Simulation summary

Sr2Ni3RuGe4 (C222); SOGGA; atomic volume: 17.4 A^3/atom
KAuSe (Cmcm, orthorhombic), (010) surface plane, t_film = 12.2 Å; WC; calculated min. direct gap: 2.051 eV
Sr₅Ca (Pmmn, orthorhombic), (010) surface plane, t_film = 6.2 Å; TASK; electron work function: 2.27 eV
YbTl₃ (Pm3̄m, cubic), (111) surface plane, t_film = 5.4 Å; DFT-PBEsol (remark: doubtful); electron work function: 3.76 eV
Sc₂Zr₃Ti₃P₄ (Pmm2, orthorhombic); DFT (LDA); calculated band-gap energy: 0.00 eV
AuCuZn₂ (Pmmn, orthorhombic), (100) surface plane, t_film = 8.8 Å; DFT-PBEsol; surface energy: 1.10 J/m2
ZrFeCo4 (F-43m); DFT-PBEsol; largest local spin magnetic moment μ_spin: 2.796 μ_B
Co₂Pt₂Ni₃ (C2/m, monoclinic), (100) surface plane, t_film = 8.0 Å; DFT-r2SCAN; net spin moment: 1.04 μ_B/atom
Sc₃Ir₂Co (Cmmm, orthorhombic), (010) surface plane, t_film = 20.1 Å; DFT-r2SCAN; surface energy: 2.02 J/m2
Fe4CoPt2Ni (P4mm), (110) surface, 5.7 Å film; DFT-HSE06; N(E) within ~0.2 eV of EF: 0.339 states/eV per atom; largest local spin magnetic moment μ_spin: 3.554 μ_B
CuIn3P2S2 (P-4m2); PBEsol0; calculated width of the largest electronic gap close to EF: 1.568 eV; calculated occupied-unoccupied gap: 1.568 eV
BaAu₃Ge, thin (100)-oriented layer, thickness: approx. 12 Å, indexing: ordered cell, substitution: Cu for outermost Au; DFT-HSE06; N(E) within ~0.2 eV of EF: 0.350 states/eV per atom
PdNi₄ (C2/m, monoclinic); PBEsol+SOC; N(E) within ~0.2 eV of EF: 1.668 states/eV per atom; largest local spin magnetic moment μ_spin: 0.664 μ_B; maximum magnitude of the site-projected orbital moment: 0.052 μ_B
TiNb₅Co₁₆Al₂ (Fmmm, orthorhombic); DFT-r2SCAN; ΔE_mix vs. Pmmm Ti₃Co₈Al and Pmmm Nb₃Co₈Al: 25.60 meV/atom
La₄PS₃ (I4/mmm, tetragonal); DFT-PBEsol; C33: 211.5 GPa; C44: 27.42 GPa; maximum zone-centre phonon frequency ω_max of the modelled cell: 264.1 cm-1; Voigt-Reuss-Hill Poisson ratio ν_VRH: 0.274; longitudinal sound velocity vl (polycrystalline): 5.130 km/s; transverse acoustic velocity vT in polycrystalline form: 2.863 km/s
HfZr₂CN₂ (I4/mmm, tetragonal), (001) surface plane, t_film = 13.8 Å; MS0; N(E) within ~0.2 eV of EF: 0.254 states/eV per atom
WFe₅Al₄ (P4/mmm, tetragonal), (110) surface plane, t_film = 8.1 Å; DFT-PBEsol; surface energy: 2.42 J/m2
Ca2IrRhZn4 (Amm2); OFR2 (remark: doubtful: it includes the strain energy of another functional's geometry); formation energy from the elements: -0.37 eV atom⁻¹
ScTlGeCl₆ (P312, trigonal), (112̄0) surface plane, t_film = 6.7 Å; DFT-PBEsol; calculated min. direct gap: 3.298 eV
InAl₅P₃As₃ (P3m1, trigonal), neutral vacancy on the phosphorus sublattice (site 2 of 3), cell size N_atoms = 36; BEEF-vdW; N(E) within ~0.4 eV of EF: 0.217 states/eV per atom
B2 thorium monoselenide; r2SCAN+SOC; formation energy from the elements: -1.56 eV atom⁻¹
ZrGaAl₂ (P4/mmm, tetragonal), neutral vacancy on the zirconium sublattice, cell size N_atoms = 32; DFT-PBEsol; N(E) within ~0.4 eV of EF: 0.354 states/eV per atom
AgPbI₃ (Cmc2₁, orthorhombic); PET-OMAD-S+D3(BJ) (machine-learned potential); lowest zone-center optical phonon frequency (negative if imaginary): 14.15 cm-1
In3GaAs4 (Amm2); WC; calculated band-gap energy: 0.00 eV; vs expt.: In0.75Ga0.25As (alloy, F-43m): band gap = 0.57 eV (12 K, band-to-band photoluminescence peak)